According to r2SCAN meta-GGA, Zr2Mo2C3 in C2/m has a width of the photon-energy interval showing hyperbolic behaviour of 0.00 eV, a CIELAB chroma C*ab of 5, a color coordinate L* of 76.8, an a* (CIE 1976 L*a*b*) of -1, a b* color value (+ yellow, − blue) of 5 and a smallest eigenvalue of the plasma frequency tensor of 3.61 eV.

At the r2SCAN meta-GGA level, the (100) surface plane of Hf2CuSi2 (hafnium copper silicide) in P4/mbm shows a surface energy σ of 1.77 J/m2.

At the Boltzmann equation in r²SCAN level, LaCrSe3 (lanthanum chromium selenide) in Pnma (remark: without scattering by spins) shows a κph anisotropy ratio (max/min, 300 K, r2SCAN-BTE) of 2.14, a lowest directional κL at 300 K (r2SCAN, phonon BTE) of 2.23 W m⁻¹ K⁻¹ and a mean κ_lat at T = 300 K obtained by solving the phonon Boltzmann equation with r2SCAN force constants of 3.10 W m⁻¹ K⁻¹.

At the r²SCAN with the coupling to phonons level, Ti4TaN4 in I4/m shows a r2SCAN Sommerfeld coefficient of 12.72 mJ/(mol K²).

According to r2SCAN meta-GGA, Ca2Si in Fm-3m has a cell volume per atom of 30.6 A^3/atom.

According to AMSET without the carriers' screening of phonons (r²SCAN's bands fitted to HSE06's, with spin-orbit coupling), In3AsSe3 in Cm has an AMSET electron drift mobility at T = 600 K of 131 cm2/V·s, a maximum n-type power factor at 600 K (AMSET) of 3.7 μW/(cm K²), a Seebeck coefficient calculated with AMSET at 600 K and an electron concentration of 10¹⁹ cm⁻³ of -145 uV/K, a maximum figure of merit zT under electron doping at 600 K using an assumed lattice thermal conductivity of 0.18, a μe (AMSET, 600 K, second-best axis) of 138 cm2/V·s and a Fröhlich scattering rate for electrons in the pristine material at 600 K of 96.3 per ps.

According to r2SCAN meta-GGA, Pr2Ir3Si5 (praseodymium iridium silicide) in Ibam has a cell volume per atom of 17.3 A^3/atom.

According to HSEsol, ZnBeTe2 (zinc beryllium telluride) in P-4m2 has a ΔEf of -0.52 eV atom⁻¹.

At the r2SCAN meta-GGA level, Sc2Se2S in Fddd shows a ρ of 4.01 g/cm³, an energy above the lowest-energy combination of other phases of 5 meV per atom and an atomisation energy per atom of 5.25 eV atom⁻¹.

At the r2SCAN meta-GGA level, Ag2ZnSnS4 in I-42m shows a phonon thermal conductivity κph in the direction where it is highest, from the Boltzmann equation with r2SCAN at 300 K of 1.60 W m⁻¹ K⁻¹ and an increase in κL from natural abundance to isotopically pure at 300 K in r2SCAN of 0.81 %.

According to Eliashberg theory (on r²SCAN's linear response, with PBEsol's spin-orbit correction), Zr4PbC3 in R-3m has a product λ⟨ω²⟩ of EPC constant and mean square phonon frequency in r2SCAN, with any SOC correction of 722 meV² and an ω_log (r2SCAN, with any SOC correction) of 25.3 meV.

At the r2SCAN meta-GGA level, intermetallic ThCd3 in P63/mmc shows a ΔEf of -0.19 eV atom⁻¹.

According to r²SCAN+U, γ-FeLiO2 in I41/amd (remark: without LO-TO splitting) has a highest-frequency Γ mode without LO–TO splitting of 534 1/cm.

At the HSE06+D3 level, MgCrO4 (magnesium chromium oxide) in Cmcm shows a cell volume per atom of 11.7 A^3/atom. Measurements on it find a volume of 11.78 Å³/atom (diffraction).

According to r²SCAN+rVV10, the (11-20) surface of Zn4TeSe3 in R3m has a surface energy σ of 0.47 J/m2.

According to r2SCAN meta-GGA, the (210) surface plane of antiperovskite PbSr3O in Pm-3m has a work function of 2.67 eV.

According to a thermal average over PBEsol's bands (fitted to HSE06's), chalcopyrite-type BeSiP2 has a m*_cond (electrons, HSE06 bands) of 0.353 m0.

According to HSE06 hybrid DFT, RhNiTeO6 in P42nm has a calculated electronic band gap of 1.47 eV.

According to linear response in r²SCAN, CdSc2O2 (cadmium scandium oxide) in I4/mmm has an EPC constant λ of 0.28.

According to Boltzmann equation in the hybrid HSE06, with Yb's mass set to 40.1, Ca2YbO3 in P-3m1 (temperature: 300, mass of: Yb, mass: 40.1) has an off-diagonal share of the phonon thermal conductivity at 300 K in an HSE06 BTE calculation with the mass of one atomic species changed of 2.68 %, a Γ_4ph/Γ_total of heat-carrying modes (300 K, BTE, HSE06, modified mass for one element) of 10.5 %, a MFP above which phonons carry half of the heat at 300 K (HSE06 Boltzmann transport, mass of one element altered) of 24.8 nm, a κ_lat(300 K) along the a axis from the BTE with HSE06 force constants and mass substitution on one element of 18.19 W m⁻¹ K⁻¹, a BTE-calculated LTC along the b axis at 300 K using the HSE06 hybrid functional with one element assigned a different mass of 18.19 W m⁻¹ K⁻¹ and a lattice thermal conductivity along the c axis at 300 K (BTE, HSE06) with the atomic mass of one element altered of 18.39 W m⁻¹ K⁻¹.

According to r2SCAN meta-GGA, Ag2In in P42/mnm has a ρ of 9.65 g/cm³, an energy above the lowest-energy combination of other phases of 33 meV per atom, an atomisation energy per atom of 2.74 eV atom⁻¹ and a DOS at the Fermi level of 0.25 per eV per atom.

According to the Bethe-Salpeter equation (on r²SCAN's bands), BaCeP2O8 in C2/m has a BSE-calculated electron–hole binding energy of the lowest-lying spin-singlet exciton of 1.402 eV, an E(first bright exciton) − E(S1) of 306 meV, an energy difference ΔE between the first non-dark singlet state and the lowest singlet state of 289 meV, a total oscillator strength f_tot of the first bright exciton of 0.11 per nm³, a first bright exciton's oscillator strength in its most strongly absorbed polarisation of 0.3 per nm³ and a ΔEST of 48.9 meV.

According to r2SCAN meta-GGA, CuMnBr4 in I-4 has a ρ of 3.84 g/cm³, an energy above the lowest-energy combination of other phases of 64 meV per atom and an atomisation energy per atom of 2.85 eV atom⁻¹.

According to G₀W₀@r²SCAN, LaNiSi2 (lanthanum nickel silicide) in Cmcm has a G0W0 electron lifetime at 2 eV of 13.2 fs, a G0W0 electron inelastic scattering length at 2 eV of 4.6 nm, a G0W0 electron inelastic scattering length at 5 eV of 1.1 nm, a τh at 2 eV (G₀W₀) of 6.3 fs and a hot-hole inelastic mean free path λh at 2 eV from one-shot GW of 0.91 nm.